{"compound": "an isolated pair of neutral Cs and Pb atoms", "system": "lowest electronic state found, relative to the separate atoms", "method": "scalar-relativistic Hartree-Fock", "remark": "not checked against measurements", "interatomic potential energy U(r) at r = 0.4 Å [eV]": 9449.1, "interatomic potential energy U(r) at r = 0.45 Å [eV]": 6658.4, "interatomic potential energy U(r) at r = 0.5 Å [eV]": 4855.8, "interatomic potential energy U(r) at r = 0.6 Å [eV]": 2730.7, "interatomic potential energy U(r) at r = 0.7 Å [eV]": 1602.8, "interatomic potential energy U(r) at r = 0.8 Å [eV]": 992.0}
{"compound": "SiO2(101) (α-cristobalite, 4.9 single silanols/nm²)", "system": "band of the C-H stretch of CH2 bonded to C and N (the lower in wavenumber of 2 such; one mode per cell) at the reacting site after the step O-H* + Hf(NEtMe)4 → O-Hf(NEtMe)3* + HNEtMe, slab model with a cell area of 1.6 nm²", "method": "r2SCAN+rVV10", "remark": "the product may have lower forms", "bond length averaged over the stretching bonds [Å]": 1.104, "Cartesian spring constant between the bonded atoms along the internuclear axis [eV/Å²]": 26.5}
{"compound": "gas-phase DEA reaction e⁻ + LaS → La + S⁻", "method": "B2GP-PLYP-D3(BJ)//ωB97X-D3(BJ)", "remark": "not checked against measurements; includes a large, rough spin-orbit shift; spin-contaminated; an atom's spin-orbit lowering may be too small", "thermodynamic threshold energy at 0 K [eV]": 3.89}
{"compound": "amorphous In-Ga-Zn oxide (In:Ga:Zn = 2:1:1)", "system": "O atom (bonded to 2 In, 1 Ga and 1 Zn; to 1 In, 1 Ga and 1 Zn without the defect; 3.11 Å from the defect) at interstitial H (charge -1; as a hydroxyl; nearest metals In at 2.7 Å, In at 2.8 Å, In at 2.9 Å, Ga at 2.9 Å and Ga at 2.9 Å)", "method": "HSE06 on r2SCAN geometries", "remark": "such values missed their lab check; a learned potential made the glass; metals trap two of the electrons, and in HSE06 such forms are almost never as stable as charge +1; includes a lasting rearrangement of the glass", "C_Q(¹⁷O) [MHz]": -2.51}
{"compound": "amorphous oxide of Ga and Zn in the atomic ratio 1:2", "system": "Zn atom (bonded to 4 O; 2.69 Å from the defect) at interstitial H (charge +1; as a hydroxyl; nearest metals Zn at 2.5 Å, Zn at 2.7 Å, Zn at 2.8 Å, Ga at 2.8 Å and Ga at 3.1 Å)", "method": "r2SCAN", "remark": "not checked against measurements; a learned potential made the glass; includes a lasting rearrangement of the glass; without the cell's charged background, about 0.2 eV higher per unit of positive charge; with the core hole its sign may differ", "ΔEB(Zn 1s, initial state) with respect to the pristine-film Zn average [eV]": -0.28, "initial-state Zn 1s core-level binding energy shift relative to the same atom in the defect-free structure [eV]": -0.01}
{"compound": "lutetium and niobium co-doped tetragonal-phase HfO2 (P42/nmc), at 6.25% and 6.25% of cation sites, respectively", "system": "fully relaxed Hf28Lu2Nb2O64 supercell, one special quasi-random structure", "method": "PBEsol", "remark": "not checked against measurements", "calculated bandgap (counting any defect levels) [eV]": 3.3}
{"compound": "diamond (carbon)", "system": "Nb at a substitutional site (Nb_C), defect charge +1, Nb in a relaxed off-site position, scattering by free carriers excluded", "method": "PBEsol (partly with r2SCAN force constants) + T-matrix and Boltzmann transport", "remark": "the same calculation in r2SCAN missed its lab check on dopants that give free carriers; from a small supercell, whose images affect the defect strongly", "critical defect concentration for a 10% drop in κL at 300 K [cm^-3]": 9.6e+17, "critical defect concentration for a 50% drop in κL at 300 K [cm^-3]": 1.4e+19}
{"compound": "beta-silicon nitride", "space_group": "P63/m", "system": "Zr dopant on a Si site (Zr_Si)", "method": "DD-RSH-CAM", "remark": "less sure for a partly filled d or f shell", "acceptor ionization energy (0/-1) [eV]": 5.16, "(0/-1) thermodynamic transition level below the conduction band edge [eV]": 1.73, "(-1/-2) thermodynamic transition level above the valence band edge [eV]": 5.85, "(-1/-2) thermodynamic transition level below the conduction band edge [eV]": 1.03}
{"compound": "amorphous oxide of Ga and Zn in the atomic ratio 1:1", "system": "Zn atom (bonded to 5 O; 2.44 Å from the defect) at interstitial H (charge +1; as a hydroxyl; nearest metals Ga at 2.2 Å, Zn at 2.4 Å, Zn at 2.5 Å, Zn at 2.6 Å and Ga at 2.7 Å)", "method": "r2SCAN", "remark": "not checked against measurements; a learned potential made the glass; without the cell's charged background, about 0.2 eV higher per unit of positive charge; with the core hole its sign may differ", "ΔEB(Zn 1s, initial state) with respect to the pristine-film Zn average [eV]": 0.19, "initial-state Zn 1s core-level binding energy shift relative to the same atom in the defect-free structure [eV]": 0.46}
{"compound": "substitutional Te on the Se site in freestanding 1T-SnSe2 monolayer", "method": "HSE06", "remark": "not checked against measurements", "neutral formation energy referenced to solid Te and solid Se [eV]": 0.52}
{"compound": "bare W(110) surface", "system": "reaction Mo(NMe2)4 → C8H23MoN4* + H* (by C-H scission; Mo(NMe2)4 = tetrakis(dimethylamido)molybdenum) at a full inhibitor layer of bis(dimethylamino)dimethylsilane (bound by SiMe2(NMe2)2 → SiC4H12N* + C2H6N*; 1.3 per nm²), 1.48 nm² periodic slab model", "method": "r2SCAN+rVV10", "remark": "not checked against measurements", "TS energy relative to separated reactants [eV]": 0.93, "activation energy from the adsorbed state [eV]": 1.60, "transition-state energy difference between the inhibited and uninhibited surfaces (inhibited − uninhibited, each at its best site) [eV]": 5.32, "E(adsorbed products) − E(separated reactants) [eV]": -0.01}
{"compound": "monoclinic HZO (HfZrO4)", "space_group": "Pc", "system": "vacancy–F defect pair (V_Zr–F_O), ordered alloy, ground-state structure in each charge state", "method": "DD-r2SCAN", "remark": "not checked against measurements", "lowest principal value of the force dipole tensor at defect charge q = -3, Fermi level at the top of the valence band (positive when it dilates the crystal) [eV]": 2.2, "elastic dipole P_mid (intermediate eigenvalue, positive for outward expansion of the crystal), charge -3, EF = VBM [eV]": 12.4, "most positive principal value of the elastic dipole tensor for charge state -3, Fermi level pinned at the VBM (positive for an expansive defect) [eV]": 15.2}
{"compound": "gas-phase ion-pair formation e⁻ + SnH2Et → SnH2⁻ + C2H5⁺ + e⁻", "method": "CCSD(T)//ωB97X-D3(BJ)", "remark": "not checked against measurements", "thermodynamic threshold energy at 0 K [eV]": 8.47}
{"compound": "Si substituting for Cu at the coincidence interface of Al-terminated θ-CuAl2(001) with O-terminated α-quartz SiO2(0001)", "system": "1 solute per 1.08 nm², 3:5 surface unit cell match, twist angle 15°, SiO2 strain 3.5% and -0.4%", "method": "PBEsol", "remark": "the same calculation in r2SCAN missed its lab check; an idealized interface, with no sites tried inside the SiO2; the partner has distorted; the conductor would break within itself first; the fracture surfaces are metastable; the bare oxygen-rich face may have a lower form", "solute-induced change in the work of separation per solute atom in the Rice-Wang model, solute on the CuAl2 side after fracture (negative = embrittling) [eV]": 0.15}
{"compound": "gas-phase dissociative electron attachment e⁻ + n-C5H12 → nPr + C2H5⁻", "system": "parent molecule: pentane", "method": "ωB97M-V//ωB97X-D3(BJ)", "remark": "not checked against measurements", "thermodynamic threshold energy at 0 K [eV]": 3.95}
{"compound": "wurtzite-type Al0.67Sc0.33N with gallium substituted on 16.7% of the cation sites", "system": "(0001) thin film under -2% biaxial strain, one quasirandom Al24Sc16Ga8N48 supercell", "method": "r2SCAN+rVV10", "effective coordination number around N": 3.8, "average bond distance of N to its bonded neighbors [Å]": 1.941}
{"compound": "HfO2 with an amorphous structure", "system": "reaction Hf-O + H2 → Hf-H + H-O of one molecule with one Hf-O bond, single 1.92 Å bond picked for low TS energy, attacked Hf 7-fold coordinated by O, leaving O 2-fold coordinated by Hf, bond angle at that O 113°", "method": "PBE0-D3(BJ) on r2SCAN+rVV10 geometries", "remark": "a learned potential made the glass", "calculated zone-center band gap of the bare supercell before adding the molecule [eV]": 6.44, "calculated Γ-point band gap of the supercell in the pre-reaction complex [eV]": 6.49}
{"compound": "monoclinic-phase ZrO2(-111) without adsorbates", "system": "recoil ejection of O from the surface, O atom 0.45 Å below the topmost atom, with 3 O-Zr bonds to the surface, 10.53 eV recoil along the outward surface normal, 1.33 nm² cell, 0 K, single trajectory", "method": "r2SCAN molecular dynamics", "peak restoring force on O [eV/Å]": 5.44, "height of the O atom above its initial position when the force peaks [Å]": 1.07, "exit angle relative to the surface normal as the oxygen breaks free [°]": 16, "lateral translational energy of O upon detachment from the surface [eV]": 0.07, "slab kinetic energy at the moment of O escape [eV]": 0.35, "displacement of the most displaced slab atom as the oxygen atom clears the surface [Å]": 0.28}
{"compound": "3-atom Au cluster on the bare TiC(100) surface", "system": "not reacted with the substrate", "method": "RPBE", "remark": "the same calculation in r2SCAN+rVV10 missed its lab check", "energy of the heaped or upright form less the flat-lying form [eV]": -0.87}
{"compound": "gas-phase dissociative electron attachment e⁻ + MeNO2 → NO2 + CH3⁻", "system": "parent molecule: nitromethane", "method": "CCSD(T)//ωB97X-D3(BJ)", "remark": "not checked against measurements", "thermodynamic threshold energy at 0 K [eV]": 2.49}
{"compound": "amorphous InGaZnO_x (In/Ga/Zn molar ratio 1/3/2)", "system": "O atom (bonded to 1 In, 1 Ga and 2 Zn at 1.86 to 2.27 Å), sample 4, generated by quenching, no defect introduced", "method": "HSE06 on r2SCAN geometries", "remark": "such values missed their lab check; a learned potential made the glass", "C_Q(¹⁷O) [MHz]": -2.72}
{"compound": "amorphous InGaZnO4 of low density (4.75 g/cm³)", "system": "H atom (neighbours In at 1.78 Å (which has 4 O); nearest O at 2.72 and 2.74 Å) at an O vacancy holding one H (charge -1; as H on metal; the missing O was bonded to 3 In; nearest metals In at 2.0 Å, In at 2.6 Å, In at 2.9 Å, Zn at 3.1 Å and In at 3.6 Å)", "method": "r2SCAN", "remark": "such values missed their lab check, which had only other elements; a learned potential made the glass; metals trap two of the electrons, and in HSE06 such forms are almost never as stable as charge +1", "²H QCC (C_Q) [MHz]": 0.049, "asymmetry ηQ of the quadrupole coupling tensor": 0.17}
{"compound": "anti-Th3P4-type La4Sb3", "method": "r2SCAN", "remark": "without dispersion, so weakly bound layers or chains may lie too far apart", "lattice parameter a [Å]": 9.727, "observed": "a = 9.63 Å (diffraction)"}
{"compound": "Mo(110) surface with a 1/2 ML (2×1) oxygen overlayer in threefold sites", "system": "surface Mo atom (bonded to O and 10 Mo, and to O of the adsorbate; 1.1 Å below the adsorbate-free surface's top heavy atom) beside reacted CF3COOH (split into C2F3O2 (on Mo) and H (on Mo)), surface coverage 0.89 nm⁻²", "method": "r2SCAN ΔSCF on r2SCAN+rVV10 geometries", "remark": "its lab check passed, but had no case like this; other products may be lower", "EB(Mo 3d5/2) (EF = 0, calibrated to one experimental line) [eV]": 228.24, "XPS chemical shift of Mo 3d5/2 from the substrate component [eV]": 0.34, "initial-state term of ΔEB(Mo 3d5/2) relative to the substrate line [eV]": 0.45, "relaxation contribution to the Mo 3d5/2 chemical shift with respect to the substrate peak [eV]": -0.11}
{"compound": "4H-SiC", "space_group": "P63mc", "system": "interstitial Ti, net spin 2 μB at charge +2 and 3 μB at charge +1", "method": "DD-r2SCAN + one-dimensional multiphonon theory with HSE06 coupling", "remark": "from an extrapolated curve; other routes probably dominate; depends on where the coupling is taken; such values missed their lab check badly, and real capture can be far faster", "electron capture cross-section σn at 300 K via direct multiphonon emission, defect charge q = +2 before capture [cm²]": 2.7e-21}
{"compound": "gas-phase reaction Ni(CO)3(py) → Ni(CO)3 + pyridine", "system": "py: pyridine", "method": "a collision-limit estimate on CCSD(T)//PBE0-D3(BJ)", "remark": "not checked against measurements", "log10 of an upper bound on the high-pressure rate constant in s⁻¹ at 200 °C": 7.4, "log10 of an upper bound on the high-pressure rate constant in s⁻¹ at 300 °C": 9.2, "log10 of an upper bound on the high-pressure rate constant in s⁻¹ at 400 °C": 10.5}
{"compound": "Rh(CH2CHCHCH2)Cp adsorbed on Rh(211) precovered with 11.2 H per nm²", "system": "periodic surface cell of 1.78 square nanometres", "method": "RPBE//rev-vdW-DF2", "remark": "the same calculation in rev-vdW-DF2 missed its lab check on clean surfaces", "formation energy (against Rh(CH2CHCHCH2)Cp(g)) [eV]": -0.04}
{"compound": "gas-phase dissociative electron attachment e⁻ + acac → CH3C(O)CHCO⁻ + CH3", "system": "parent molecule: the neutral radical of the acetylacetonato ligand", "method": "PBE0-D3(BJ)//ωB97X-D3(BJ)", "remark": "not checked against measurements", "thermodynamic threshold energy at 0 K [eV]": 0.46}
{"compound": "sinoite (disilicon dinitride oxide)", "system": "Mg dopant on a Si site (Mg_Si)", "method": "DD-RSH-CAM", "remark": "this charge state isn't settled", "shortest Mg–O bond length, q = +4 [Å]": 1.86, "magnitude of the Mg displacement from its lattice site for defect charge +4 [Å]": 3.07, "shortest Mg–O bond length, q = +1 [Å]": 1.77, "magnitude of the Mg displacement from its lattice site for defect charge +1 [Å]": 0.25, "shortest Mg–O bond length, q = 0 [Å]": 1.78, "magnitude of the Mg displacement from its lattice site for defect charge 0 [Å]": 0.28}
{"compound": "bare NiSi (010) substrate (Pnma axes, b < a, c)", "system": "N atom (bonded to H and 2 C, and to Si of the surface) of intact adsorbed HNMe2, surface coverage 0.89 nm⁻²", "method": "RPBE ΔSCF on r2SCAN+rVV10 geometries", "remark": "its lab check passed, but had no case like this; the thin slab distorts; the surface is metastable, as it has a lower form", "EB(N 1s) (EF = 0, calibrated to one experimental line) [eV]": 401.02}
{"compound": "MoOBr3* dissociation to MoOBr2* and Br* on Mo/Si-terminated t-MoSi2(110)", "method": "optB88-vdW//rev-vdW-DF2", "remark": "this method puts whole depositions too far uphill", "ΔE_rxn (species adsorbed separately) [eV]": 0.02}
{"compound": "cubic tantalum metal (Ta)", "space_group": "Im-3m", "system": "isolated [111] nanowire with a diameter of 1.24 nm, made, 19 atoms/cell, 300 K, I ∥ wire axis", "method": "RPBE on rescaled r2SCAN geometries", "remark": "not checked against measurements; functionals differ widely on its moments", "ballistic electrical conductance for a chemical potential shift of -0.2 eV [G₀]": 12.8, "ballistic electrical conductance for a chemical potential shift of -0.1 eV [G₀]": 14.7, "ballistic electrical conductance for a chemical potential shift of +0.1 eV [G₀]": 14.4, "ballistic electrical conductance for a chemical potential shift of +0.2 eV [G₀]": 12.2}